Ag$_8$Ba$_2$Cd$_6$Pd$_3$ [R$\bar{3}$m], (12$\bar{3}$2) slab by DFT-r2SCAN => surface energy 0.81 J/m²
CsRh4Ge3 [P4/nmm] by r2SCAN+rVV10 => volume 20.9 Å³ per atom
GeH$_2$Si$_4$ [Cmcm] by the study of doping limits (r2SCAN+rVV10, against HSE06's band edges) => p-type doping limit above the valence-band top -1.00 eV, n-type doping limit below the conduction-band bottom -0.27 eV
O$_9$Ru$_2$Sr$_4$ [P321] by DFT-r2SCAN => volume 14.5 Å³ per atom
LiORb [Cmce], (100) slab by HSE06, as a correction to r2SCAN => ionisation energy by HSE06 at the most stable face 2.17 eV, electron affinity by HSE06 -1.55 eV
Mn3Al4Cr2O12 [I41/amd] by DFT-r2SCAN => bulk modulus 197 GPa
CrO$_{24}$Sr$_7$Ta$_4$V$_4$ [P2/c] by r2SCAN+U => bulk modulus 176 GPa
CN$_3$U$_4$ [R$\bar{3}$m] by DFT-r2SCAN (remark: the magnetic order is undecided) => net magnetic moment 0.00 μB per atom
LuTiO3 [Pnma], (100) surface by r2SCAN+U (remark: with the H2O split) => adsorption energy of H2O on a metal or metalloid ion -2.20 eV, adsorption energy of CO on a metal or metalloid ion less that of H2O 0.90 eV
C$_{15}$Nb$_{20}$O$_4$ [P2/m] by DFT-r2SCAN => net magnetic moment 0.00 μB per atom
I$_6$Li$_3$Y [C2] by DFT-r2SCAN => volume 34.4 Å³ per atom
AcGa$_2$ [P6/mmm] by r2SCAN+rVV10 => formation energy -0.77 eV per atom
La$_8$O$_{32}$SiTa$_6$W [P1], (01$\bar{1}$) slab by DFT-r2SCAN => surface energy 0.89 J/m²
Rb2BaAu4 [I-42d] by DFT-r2SCAN => formation energy -0.40 eV per atom
Be$_4$MgN$_3$ [P$\bar{3}$m1] by DFT-HSE06 => computed least direct gap 1.47 eV
AsCuTe [P2$_1$/m] by DFT-r2SCAN => computed band gap 0.00 eV
Nb4O5 [P42/nmc], neutral Nb vacancy by DFT-r2SCAN => change of the net moment by a vacancy 1 μB
Ba$_2$S$_4$Sn [P2$_1$/c] by DFT-r2SCAN => shear modulus 12 GPa, Young's modulus 33 GPa
InNa$_2$S$_4$Sc [P2/m] by DFT-r2SCAN => computed band gap 1.79 eV
Sm(HCO$_2$)$_3$ [R3m] by r2SCAN+rVV10 => formation energy -1.58 eV per atom
Ir4BeB2P [I4/mcm] by DFT-PBEsol => volume 11.2 Å³ per atom
ClF$_3$GeSn [P2$_1$3] by r2SCAN+rVV10 => bulk modulus 25 GPa
CdPtO2(OH)2 [C2/m], (100) surface by r2SCAN+rVV10 => ionization potential 4.86 eV
AgInTe$_2$ [I$\bar{4}$2d] by HSE06+D3 => volume 32.3 Å³ per atom [observed: volume = 33.02 Å³/atom (diffraction)]